C15 ZrFe2 in Fd-3m by DFT (PBEsol) (remark: without LO-TO splitting) → highest optical phonon frequency at Γ 347 cm^-1
Ge$_9$Si in R3m, no. 160 by SevenNet-0 (machine-learned potential) (remark: without LO-TO splitting) → highest optical phonon frequency at Γ 315 cm^-1
GaAlN2 in R3m by PW91 (remark: without LO-TO splitting) → highest optical phonon frequency at Γ 708 cm^-1
CoPtGe$_2$Si$_2$ in R-3m, no. 166 by SevenNet-l3i5 (machine-learned potential) (remark: without LO-TO splitting) → highest optical phonon frequency at Γ 278 cm^-1
Na$_3$TaSe$_4$ in I-43m, no. 217 by PET-OMat-S (machine-learned potential) (remark: without LO-TO splitting) → highest optical phonon frequency at Γ 255 cm^-1
trigonal BaSi$_2$ in P-3m1, no. 164, (0001) biaxial strain, ε = -4.5% by PW91 (remark: without LO-TO splitting) → highest optical phonon frequency at Γ 454 cm^-1 [measured: BaSi2 (orthorhombic, Pnma): highest zone-centre phonon 486 cm⁻¹ (film, Raman microscopy)]
InGaSe$_2$, 2D sheet, ε = +2% along the shortest lattice translation, zero transverse strain by PET-OMat-S+D3(BJ) (machine-learned potential) (remark: without LO-TO splitting) → highest optical phonon frequency at Γ 258 cm^-1
Mg$_2$HgS$_2$Se in Cm, no. 8 by MACE-MPA-0 (machine-learned potential) (remark: without LO-TO splitting) → highest optical phonon frequency at Γ 321 cm^-1
PbHgS$_2$ in R3m, no. 160 by rev-vdW-DF2 (remark: without LO-TO splitting) → highest optical phonon frequency at Γ 297 cm^-1
HgZn$_3$S$_4$ in Pm, no. 6, (010) biaxial strain, ε = +3% by DFT (PBEsol) (remark: without LO-TO splitting) → highest optical phonon frequency at Γ 321 cm^-1
TiTaC2 in Pmmn, +3% shear strain between [001] and [100] by r2SCAN meta-GGA (remark: without LO-TO splitting) → highest optical phonon frequency at Γ 697 cm^-1
Cd$_3$HgZnSe$_5$ in Cm, no. 8 by Stillinger-Weber (force field) (remark: without LO-TO splitting) → highest optical phonon frequency at Γ 307 cm^-1
SrPbTi$_2$O$_6$ in Amm2, no. 38 by MACE-MPA-0 (machine-learned potential) (remark: without LO-TO splitting) → highest optical phonon frequency at Γ 709 cm^-1
Na2MoO4 in Cmcm by r2SCAN meta-GGA (remark: without LO-TO splitting) → highest optical phonon frequency at Γ 927 cm^-1 [measured: Na2MoO4 (cubic spinel, Fd-3m): highest zone-centre phonon 888 cm⁻¹ (powder, 300 K, Raman spectroscopy)]
RhCuAl2 in P4/mmm by DFT (PBEsol) (remark: without LO-TO splitting) → highest optical phonon frequency at Γ 371 cm^-1
CdHgSe$_2$ in P3m1, no. 156, -4.5% biaxial strain in (11-20), no Poisson relaxation by DFT (PBEsol) (remark: without LO-TO splitting) → highest optical phonon frequency at Γ 215 cm^-1